Q: What does DFT (r2SCAN) give for the Ba-Ni-Sn compound BaNi2Sn [Pmmn]?
A: The bulk modulus B_0 is 57 GPa.

Task: estimate the r2SCAN+rVV10 result for AcHIBr [R3m].
Answer: bulk modulus B_0 22 GPa

Q: What does DFT (r2SCAN) give for the Ba-Ag-In compound Ba5AgIn4 [P4/mmm]?
A: The bulk modulus B_0 is 25 GPa.

Q: What does DFT (r2SCAN) give for Cu3Ti3S8 (copper titanium sulfide) [R-3m]?
A: The bulk modulus B_0 is 95 GPa.

Q: What does DFT (r2SCAN) give for the Hf-Ir-Pd compound HfIrPd2 [P4/mmm]?
A: The bulk modulus B_0 is 226 GPa.

Task: estimate the DFT (r2SCAN) result for VO5As [Cc].
Answer: bulk modulus B_0 52 GPa

Q: What does r2SCAN+rVV10 give for Y3InO (yttrium indium oxide) [Ama2]?
A: The bulk modulus B_0 is 59 GPa.

Q: What does r2SCAN+U give for SrNi2F8 (strontium nickel fluoride) [C2]?
A: The bulk modulus B_0 is 48 GPa.

Task: estimate the DFT (r2SCAN) result for ScMn6P4 [P-6m2].
Answer: bulk modulus B_0 119 GPa

Task: estimate the DFT (r2SCAN) result for La3Mg2Au3In [Amm2].
Answer: bulk modulus B_0 67 GPa

Q: What does DFT (r2SCAN) give for the Sc-Pd-Au compound Sc4PdAu3 [Pmmm]?
A: The bulk modulus B_0 is 118 GPa.

Task: estimate the DFT (r2SCAN) result for Sc5Sb3S [P63/mcm].
Answer: bulk modulus B_0 86 GPa

Q: What does DFT (r2SCAN) give for Ag2SrSiS4 [I222]?
A: The bulk modulus B_0 is 51 GPa.

Task: estimate the DFT (r2SCAN) result for the Sc-Rh-Pt-Au compound ScRhPtAu [Pmmm].
Answer: bulk modulus B_0 188 GPa

Task: estimate the DFT (r2SCAN) result for Zr5S4 (zirconium sulfide) [I4/m].
Answer: bulk modulus B_0 95 GPa

Task: estimate the DFT (r2SCAN) result for fluorite-type LaH2.
Answer: bulk modulus B_0 64 GPa
In experiments on LaH2 (Fm-3m), the bulk modulus is 66.7 GPa (at room temperature, by high-pressure x-ray diffraction).

Task: estimate the DFT (r2SCAN) result for TaVGe4 (tantalum vanadium germanide) [C2/m].
Answer: bulk modulus B_0 153 GPa

Task: estimate the DFT (r2SCAN) result for MgIrZnSi (magnesium iridium zinc silicide) [P63mc].
Answer: bulk modulus B_0 140 GPa

Q: What does r2SCAN+U give for NiMn5(PO4)6 [R3]?
A: The bulk modulus B_0 is 101 GPa.

Task: estimate the DFT (r2SCAN) result for La2TeO6 [P212121].
Answer: bulk modulus B_0 116 GPa

Q: What does DFT (r2SCAN) give for Fe3GaB (iron gallium boride) [C2/m]?
A: The bulk modulus B_0 is 164 GPa.

Q: What does DFT (r2SCAN) give for Sc2Co3Ga4 [Fmmm]?
A: The bulk modulus B_0 is 115 GPa.

Q: What does r2SCAN+rVV10 give for IrTe6Cl3 [R-3c]?
A: The bulk modulus B_0 is 25 GPa.

Q: What does DFT (r2SCAN) give for EuRu2As2 (europium ruthenium arsenide) [I4/mmm]?
A: The bulk modulus B_0 is 81 GPa.